Simulation summary

KLiSe (P4/nmm, No. 129)
functional: DFT (LDA)
volume: 22 Å³ per atom
measured: volume 24.62 Å³/atom (diffraction)

2H-copper gallium oxide (P6$_3$/mmc, No. 194)
functional: DFT (LDA)
volume: 11 Å³ per atom
measured: CuGaO2 (R-3m): volume 11.32 Å³/atom (diffraction)

A15 Mo$_3$Ge
functional: DFT-PBEsol
volume: 15 Å³ per atom

CdZn$_2$S$_3$ (P3m1, No. 156)
functional: DFT (LDA)
volume: 20 Å³ per atom